Simulation summary

C15 TaV2 (Fd-3m), +2% (001) biaxial strain by PBEsol => ρ × λ parallel to the c axis 8.282 10⁻¹⁶ Ω m², total energy per atom referenced to zero strain 7.386 meV per atom, average in-plane stress (σxx + σyy)/2 (tensile > 0) 4.261 GPa
ZnTe (F-43m) by Stillinger-Weber (force field) => volume per atom 28.4 Å3/atom; vs experiment: volume = 28.22 Å³/atom (diffraction)
fcc Ca (Fm-3m), -3% biaxial strain in the (001) plane by PBEsol (remark: doubtful) => electron-phonon coupling constant λ 0.156
trigonal AlN3ScY (P3m1), -3% (0001) biaxial strain by PW91 => total energy per atom referenced to zero strain 31.14 meV per atom, average in-plane stress (σxx + σyy)/2 (tensile > 0) -14.98 GPa
hexagonal SZn, +0.75% (0001) biaxial strain by PET-OMat-S (machine-learned potential) (remark: without LO-TO splitting) => maximum zone-center phonon frequency (no LO-TO splitting) 322 cm-1; vs experiment: unstrained SZn (F-43m): highest zone-centre phonon = 277.5 cm⁻¹ (16 K, Raman scattering)
zircon-type LuO4P by PBEsol => volume per atom 11.5 Å3/atom; vs experiment: volume = 11.40 Å³/atom (diffraction)
CaC2-type BaO2, +2.4% (001) biaxial strain by vdW-DF2 => total energy per atom referenced to zero strain 9.684 meV per atom, average in-plane stress (σxx + σyy)/2 (tensile > 0) 3.358 GPa
TiAg2Al (P4mm) by WC => volume per atom 16.2 Å3/atom